Simulation summary

crystal, space group, system, theory, remark, result, observed
Ti6CSb, "R-3, #148", -, MACE-MPA-0 (machine-learned potential), -, GH 57.77 GPa; VRH Young's modulus 150.5 GPa; C11 215.1 GPa; C12 88.24 GPa; C13 79.31 GPa; C33 222.0 GPa, -
magnesium iron fluoride MgFeF6, "R-3, #148", -, r2SCAN meta-GGA, doubtful: two programs disagree under PBEsol, average DOS within approximately ±0.2 eV of the Fermi level 0.611 states/eV per atom; spin polarisation in the vicinity of the Fermi level 100 %, -
SnAgGe, F-43m, on the lattice of SnPtGe, SOGGA, without LO-TO splitting, highest optical phonon frequency at Γ 171 1/cm, -
ordered Sn0.125Ge0.875, "I-42m, #121", -, HSE06 hybrid DFT, -, cell volume per atom 24.3 A^3/atom, -
Y4Bi3Sb, Cmmm, -, DFT-LDA, -, cell volume per atom 29.2 A^3/atom, -
ordered AgAlSeTe0.5S0.5, "P1, #1", -, MACE-MPA-0 (machine-learned potential), -, bulk modulus K 44 GPa, -
ordered Ba0.5Ca0.5F, "R-3m, #166", "under uniaxial strain of +1.6% in the [11-20] direction, other dimensions fixed", DFT (PBEsol), without LO-TO splitting, highest optical phonon frequency at Γ 307 1/cm, -
chalcopyrite AgGaSe2, "I-42d, #122", at a pressure of 6 GPa, DFT (PBEsol), -, cell volume per atom 22.4 A^3/atom, AgGaSe2 (I-42d) at ambient pressure: volume 24.26 Å³/atom (diffraction)
intermetallic VWPt2, "Cmmm, #65", -, HISS+SOC, -, cell volume per atom 14.4 A^3/atom, -
beta-Al2TiO5, Cmcm, +2.4% uniaxial strain along [010], DFT (PBEsol), -, cell volume per atom 10.3 A^3/atom, -
Na3H2F, "I4/mmm, #139", -, MS0, -, cell volume per atom 12.8 A^3/atom, -
ordered Mg0.25Cd0.75Se0.25Te0.75, "Pmm2, #25", uniaxial strain ∥ [010]: +2%, DFT (PBEsol), without LO-TO splitting, highest optical phonon frequency at Γ 257 1/cm, -
ordered TlOCl0.5I0.5, "Pmm2, #25", (001) in-plane biaxial strain of +3.6%, r2SCAN meta-GGA, doubtful: the gap is so narrow that the bands may be crossed or inverted, calculated smallest direct gap 0.268 eV, -
gallium aluminum phosphide GaAl6P7, "R3m, #160", -, r2SCAN meta-GGA, -, ΔHf -0.72 eV atom⁻¹, -
LuSeF, "P4/nmm, #129", -, DFT (PBEsol), -, ΔHf -2.77 eV atom⁻¹, -
intermetallic CrGa4, "Im-3m, #229", -, HSE06 hybrid DFT, -, calculated VBM–CBM gap 0.00 eV, -